{"compound": "Ga3B2NP4", "space_group": "R3m", "system": "+2.25% shear strain between [0001] and [11-20]", "method": "DFT (LDA)", "calculated E_gap [eV]": 0.00}
{"compound": "PbHfCSn", "space_group": "R3m", "method": "rev-vdW-DF2", "ΔEf [eV per atom]": 0.21}
{"compound": "VLiNCl", "space_group": "P-6m2", "system": "on the lattice of LiNbNCl", "method": "DFT-PBEsol", "D(E) averaged from about 0.2 eV below to about 0.2 eV above EF [states/eV per atom]": 0.560, "spin polarisation near the Fermi level [%]": 53.91, "maximum site-projected spin moment [Bohr magnetons]": 0.794}
{"compound": "Ni2Co2RuFe", "space_group": "Pm", "system": "+2% uniaxial strain along [010]", "method": "DFT-PBE", "calculated E_gap [eV]": 0.00}
{"compound": "SnPbSi", "space_group": "Cm", "method": "DFT (LDA)", "D(E) averaged from about 0.2 eV below to about 0.2 eV above EF [states/eV per atom]": 0.059}
{"compound": "ordered Hf0.25Zr0.75O2", "space_group": "P-4m2", "system": "+1% uniaxial strain along [110]", "method": "PET-MAD-S 1.6+D3(BJ) (machine-learned potential)", "atomic volume [Å³ per atom]": 11.2}
{"compound": "ZrHfPbBaO6", "space_group": "Pmmm", "system": "+2% uniaxial strain along [010], other dimensions held", "method": "DFT-r2SCAN", "energy relative to the unstrained structure [meV per atom]": 5.165, "uniaxial stress (tension positive) [GPa]": 5.609}
{"compound": "Bi2S3 (bismuth sulfide)", "space_group": "Pnma", "system": "+1% uniaxial strain along [010]", "method": "PET-MAD-S 1.6+D3(BJ) (machine-learned potential)", "atomic volume [Å³ per atom]": 25.0, "lab value": "unstrained Bi2S3 (Pnma): volume = 24.91 Å³/atom (diffraction)"}
{"compound": "TaHfC2", "space_group": "R-3m", "method": "DFT-PBEsol", "D(E) averaged from about 0.2 eV below to about 0.2 eV above EF [states/eV per atom]": 0.278, "average Fermi velocity [10⁵ m/s]": 7.466}
{"compound": "cubic zirconium oxysulfide", "method": "PW91", "hole effective mass (harmonic mean over directions) [m_0]": 0.633}
{"compound": "chalcopyrite zinc silicon arsenide", "method": "DFT-PBE", "remark": "without LO-TO splitting", "highest optical phonon frequency at Γ [cm-1]": 378}
{"compound": "Sn4As3", "space_group": "R-3m", "system": "+2.4% uniaxial strain along [1-100]", "method": "PET-MAD-S 1.6 (machine-learned potential)", "atomic volume [Å³ per atom]": 25.8, "lab value": "unstrained Sn4As3 (R-3m): volume = 24.76 Å³/atom (diffraction)"}
{"compound": "MnMo6Se8", "space_group": "R-3", "method": "DFT-PBE", "magnetic moment [μB/atom]": 0.30}
{"compound": "trigonal selenium", "system": "+1% biaxial strain in the (0001) plane", "method": "r2SCAN+D3(BJ)", "hole effective mass (harmonic mean over directions) [m_0]": 0.408, "energy relative to the unstrained structure [meV per atom]": 0.320, "half-trace of the in-plane stress tensor (compression negative) [GPa]": 0.189, "lab value": "unstrained Se (trigonal, P3121): hole mass = 1.4 m_e (density-of-states)"}
{"compound": "InN (indium nitride)", "system": "-1% biaxial strain in the (10-10) plane", "method": "GFN1-xTB (tight binding)", "remark": "without LO-TO splitting", "highest optical phonon frequency at Γ [cm-1]": 437, "lab value": "InN (F-43m): highest zone-centre phonon = 457 cm⁻¹ (film, Raman scattering)"}
{"compound": "Sr2SeSO2", "space_group": "Cc", "system": "+1% biaxial strain in the (001) plane", "method": "DFT-PBEsol", "remark": "doubtful", "hole effective mass (harmonic mean over directions) [m_0]": 1.475}
{"compound": "W2HfN3", "space_group": "P-3m1", "system": "on the lattice of HfNb2N3", "method": "DFT-PBEsol", "D(E) averaged from about 0.2 eV below to about 0.2 eV above EF [states/eV per atom]": 0.411}
{"compound": "ordered In0.375Ga0.625Te0.375Se0.625", "space_group": "P3m1", "system": "+3% biaxial strain in the (0001) plane", "method": "HSEsol", "remark": "doubtful: the step to a band edge, which was taken from another method's bands, may not hold here", "calculated E_gap [eV]": 0.00}
{"compound": "half-Heusler RuNbSb", "space_group": "F-43m", "method": "LDA+SOC", "atomic volume [Å³ per atom]": 18.8}
{"compound": "ordered Ge0.375Si0.625", "space_group": "Pmm2", "method": "DFT-PBEsol", "lattice constant a [Å]": 3.911, "unit-cell parameter b [Å]": 7.818, "lattice parameter c [Å]": 5.522, "mass per unit volume [g/cm³]": 3.524, "mean distance to the closest neighbouring atom [Å]": 2.380, "minimum distance from Ge to its nearest neighbors [Å]": 2.399}
{"compound": "ordered Sc0.75Ga0.25N", "space_group": "P4/mmm", "method": "DFT-r2SCAN", "bulk modulus [GPa]": 213}
{"compound": "Nb2TiN3", "space_group": "I4/mmm", "system": "-2% uniaxial strain along [110]", "method": "DFT-PBE", "calculated E_gap [eV]": 0.00}
{"compound": "cubic perovskite lead metastannate", "method": "MACE-MPA-0 (machine-learned potential)", "G_Hill [GPa]": 76.28, "E_VRH [GPa]": 195.4, "elastic constant C11 [GPa]": 258.2, "elastic constant C12 [GPa]": 93.35, "elastic constant C44 [GPa]": 72.43, "Poisson's ratio (Voigt–Reuss–Hill average)": 0.281}
{"compound": "SnSi2Ge3", "space_group": "P3m1", "method": "DFT-PBE", "D(E) averaged from about 0.2 eV below to about 0.2 eV above EF [states/eV per atom]": 0.045, "G_Hill [GPa]": 43.07, "E_VRH [GPa]": 104.4, "elastic constant C11 [GPa]": 121.5, "elastic constant C12 [GPa]": 33.15, "elastic constant C13 [GPa]": 25.27}
{"compound": "Nb3Hf5", "space_group": "Pm", "system": "at 20 GPa", "method": "DFT (LDA)", "D(E) averaged from about 0.2 eV below to about 0.2 eV above EF [states/eV per atom]": 1.032}
{"compound": "BiSbAs2O10", "space_group": "P-1", "system": "-1% biaxial strain in the (100) plane", "method": "DFT-PBE", "lattice constant a [Å]": 5.547, "unit-cell parameter b [Å]": 5.708, "lattice parameter c [Å]": 7.325, "mass per unit volume [g/cm³]": 5.197, "mean distance to the closest neighbouring atom [Å]": 1.798, "minimum distance from Bi to its nearest neighbors [Å]": 2.068}
{"compound": "infinite-layer CoCaO2", "space_group": "P4/mmm", "method": "PW91", "ΔEf [eV per atom]": -1.96}
{"compound": "Ni2Co4Fe3Ge3", "space_group": "P-3m1", "method": "DFT-PBE", "D(E) averaged from about 0.4 eV below to about 0.4 eV above EF [states/eV per atom]": 0.892, "spin polarisation near the Fermi level [%]": -49.78, "maximum site-projected spin moment [Bohr magnetons]": 2.851}
{"compound": "ordered YIn0.5Ga0.5Se3", "space_group": "P-6m2", "method": "DFT-PBEsol", "mass per unit volume [g/cm³]": 5.154, "mean distance to the closest neighbouring atom [Å]": 2.649, "lattice constant a [Å]": 4.413, "lattice parameter c [Å]": 15.98, "mean first-shell distance at the Se site [Å]": 2.703}
{"compound": "NiPt8Fe7", "space_group": "Cmmm", "system": "-3% biaxial strain in the (001) plane, other dimensions held", "method": "DFT-PBEsol", "calculated E_gap [eV]": 0.00}
{"compound": "AlLaS3", "space_group": "I-4m2", "system": "on the lattice of LaAlSe3", "method": "PBE+D3(BJ)", "G_Hill [GPa]": 19.91, "E_VRH [GPa]": 50.61, "elastic constant C11 [GPa]": 87.21, "elastic constant C12 [GPa]": 25.03, "elastic constant C13 [GPa]": 11.69, "elastic constant C33 [GPa]": 66.39}
{"compound": "ordered InSe0.75S0.25", "space_group": "P3m1", "system": "+2.25% shear strain between [11-20] and [0001]", "method": "rev-vdW-DF2", "calculated Eg^dir [eV]": 0.312}